First-principles data

trigonal InSb₃N₂As₂ (P3m1, #156) / HSE12 (remark: doubtful: it relaxed to a cell whose proportions differ from the given one's by over 8%) / theoretical bandgap: 0.65 eV
monoclinic HfTe₂S (P2₁/m, #11) / vdW-DF-cx / density of states N(E) averaged over approximately EF ± 0.2 eV: 0.219 states/eV per atom
cubic TaRbF₆ (Fm3̄m, #225), +1% uniaxial strain parallel to [111] / GW (G0W0@r2SCAN) / theoretical minimum direct band gap: 11.42 eV
monoclinic VLiF₆ (C2/m, #12), +1.2% uniaxial strain parallel to [001] / r2SCAN+D3(BJ) / ε(0): 7.2
half-Heusler NiTiGe (F4̄3m, #216) / hybrid DFT (HSE06) / theoretical bandgap: 0.89 eV
monoclinic SnHgCu₂Se₂Te₂ (C2, #5) / DFT (r2SCAN) / mean atomic volume: 27.4 Å³ per atom
orthorhombic ordered In₀.₈Ga₀.₂As (Imm2, #44) / SOGGA11 (remark: without LO-TO splitting) / highest phonon wavenumber at q = 0 (without LO–TO splitting): 250 cm⁻¹; vs observed: In0.8Ga0.2As (alloy, F-43m): highest zone-centre phonon = 250 cm⁻¹ (far-infrared reflectivity)
monoclinic Ca₅B₃O₉F (Cm, #8), under 8 GPa / EV93 / theoretical bandgap: 5.41 eV